## Ag2Cu5 (R-3m)
r²SCAN results
D(E) averaged from about 0.2 eV below to about 0.2 eV above EF: 0.276 states/eV per atom

## SrNb2O6 (C2/m)
PBEsol results
static εr: 15.3
lab value: SrNb2O6 (P21/c): static permittivity 28 (polycrystal, 92% dense, 295 K, dielectric spectroscopy)

## Zn4SSeTe2 (No. 160), neutral Te vacancy (site 2 of 2), 32-atom supercell, referenced to the pure elements
PBEsol results
defect formation energy: 2.93 eV

## (010)-oriented SbAlTe3 surface (No. 11), 4.0 Å thick layer
HSE06 results
remark: doubtful: it includes the strain energy of another functional's geometry
surface energy γ: 0.09 J/m2

## Zr2Pt2Te2SSe5 (No. 6)
MACE-MPA-0 (machine-learned potential) results
remark: doubtful: it includes the strain energy of another functional's geometry
formation energy per atom: -0.79 eV per atom

## Cu2CoBr4 (No. 121)
PBEsol results
lowest zone-center optical phonon frequency (negative if imaginary): 52.09 1/cm

## Mg6SeS2Te3 (P31m)
PBEsol results
average high-frequency dielectric constant: 5.118
zero-frequency electronic refractive index (directional average): 2.262

## (110)-oriented NaCl-type LiI surface, 6.3 Å thick layer
MS-PBEl results
surface energy γ: 0.18 J/m2